Computed values

formula; space group; case; functional; remark; result; lab value
Sr2RuHfO6; I4/m; -; DFT (PBE); -; "mass per unit volume 6.960 g/cc; mean nearest-neighbour (NN) spacing 2.138 Å; a-axis lattice constant 5.685 Å; c-axis lattice parameter 8.131 Å; average of the 6 shortest interatomic distances from the Hf site 2.065 Å"; -
SrBi2TiO6; R32; -; DFT (LDA); doubtful: it includes the strain energy of another functional's geometry; formation enthalpy -2.18 eV per atom; -
Rb2AgBiCl6; P4/mmm; at 4 GPa; DFT (PBE); -; dilatation ΔV/V -13.72 %; -
YLiTi2O6; Pmn21; -; DFT (PBEsol); -; mean atomic volume 10.6 Å³ per atom; -
η2-AlCu; -; +1.6% biaxial strain in the (100) plane; DFT (r2SCAN); -; density of electronic states g(E) within roughly 0.2 eV on either side of the Fermi level 0.204 states/eV per atom; -
Sn3PbO4; -; two-dimensional (2D) nanosheet, +0.8% uniaxial strain in its plane, at right angles to a shortest lattice vector; DFT (PBEsol); without LO-TO splitting; highest Γ-point phonon frequency 515 cm^-1; -
LaFe4P12; Im-3; +0.75% biaxial strain in the (001) plane; DFT (PBEsol); -; "total energy per atom referenced to zero strain 1.922 meV/atom; direction-averaged in-plane stress σ_ip (positive for tension) 2.957 GPa"; -
MgHf2O5; Cmcm; -1.6% uniaxial strain along [010]; PBE0@PBE; -; theoretical direct band gap 7.429 eV; -
TiTaO4; Cmc21; at 5 GPa; DFT (r2SCAN); -; "density of electronic states g(E) within roughly 0.4 eV on either side of the Fermi level 0.300 states/eV per atom; spin polarization around the Fermi energy 83.66 %; largest atomic spin magnetic moment 0.893 μB"; -
Ba2ZrPbO6; P4/mmm; +1% uniaxial strain along [110]; DFT (PBEsol); -; theoretical energy band gap 0.49 eV; -
HgGeO3; R32; -1% biaxial strain in the (0001) plane; DFT (PBEsol); -; theoretical energy band gap 0.00 eV; -
Rh2O3(II)-type In2O3; -; -; DFT (r2SCAN); -; "a-axis lattice constant 7.991 Å; b 5.527 Å; c-axis lattice parameter 5.622 Å; mass per unit volume 7.427 g/cc; mean nearest-neighbour (NN) spacing 2.146 Å; minimum first-shell coordination distance d_min of In 2.139 Å"; "a = 7.929, b = 5.482, c = 5.59 Å (powder, on the paper's own axes); In2O3 (phase not stated): density 7.179 g/cm³ (cubic)"